DFT results

| crystal | symmetry | case | theory | calculated min. direct gap [eV] | measured |
|---|---|---|---|---|---|
| LiMg6InO8 | P4/mmm | +1.5% biaxial strain in the (110) plane | LAK | 3.337 | - |
| YAlN2 | P3m1 | - | PBE0@PBE | 4.307 | - |
| zinc-blende ZnTe | - | +2% equibiaxial strain in (001) | HSE06@PBE | 1.719 | unstrained ZnTe (cubic, F-43m): band gap = 2.25 eV (300 K) |
| InAlGa₂Y₂N₆ | P1, No. 1 | +1.6% equibiaxial strain in (001) | HSE06@PBE | 3.127 | - |
| GaAl2BN4 | P3m1 | - | hybrid DFT (HSE06) | 4.641 | - |
| InAlPSb | Pmm2 | +2% biaxial strain in the (001) plane, other dimensions held | revPBE+D3(BJ) | 0.311 | - |
| wurtzite CdTe | P63mc | - | HSE06@PBE | 1.450 | CdTe (wurtzite, P63mc): band gap = 1.53 eV (nanostructure, micro-photoluminescence) |
| CaPbCl4 | P4/nmm | - | hybrid DFT (HSE06) | 4.526 | - |
| InScS3 | - | sheet | DFT (LDA) | 0.724 | - |
| ordered Hf₀.₂₅Zr₀.₇₅O₂ | Cmmm, No. 65 | - | DFT (PBE) | 3.611 | - |
| BaPbTi2O6 | P4/mmm | - | DFT (r2SCAN) | 2.312 | - |
| ordered Mg₀.₅Zn₀.₅O | R3̄m, No. 166 | +2% equibiaxial strain in (0001) | revPBE+D3(BJ) | 2.871 | Mg0.5Zn0.5O (alloy, P63mc): band gap = 4.5 eV (film) |